Simulation summary

Measurements on SnF2 (P212121) find a volume of 18.11 Å³/atom (diffraction). Calculations on tin difluoride [Fm-3m] with DFT (LDA) yield a volume of 15.5 Å³/atom.
As measured, unstrained CoSi2 (Fm-3m) has a volume of 12.87 Å³/atom (diffraction). With PET-MAD-S 1.6 (machine-learned potential), we obtain for fluorite-type cobalt disilicide [Fm-3m] (uniaxially strained by -1% along [111]) a volume of 12.4 Å³/atom.
Calculations on WSiC2 [P3m1] (biaxially strained by +2.25% in the (0001) plane) with DFT (r2SCAN) (remark: without LO-TO splitting) yield a highest zone-center phonon frequency of 757 cm-1.
With RPBE, we obtain for Hf3P2S3 [P-62m] (uniaxially strained by +3.6% along [11-20]) a density of states within about 0.2 eV of the Fermi level of 0.138 states/eV per atom.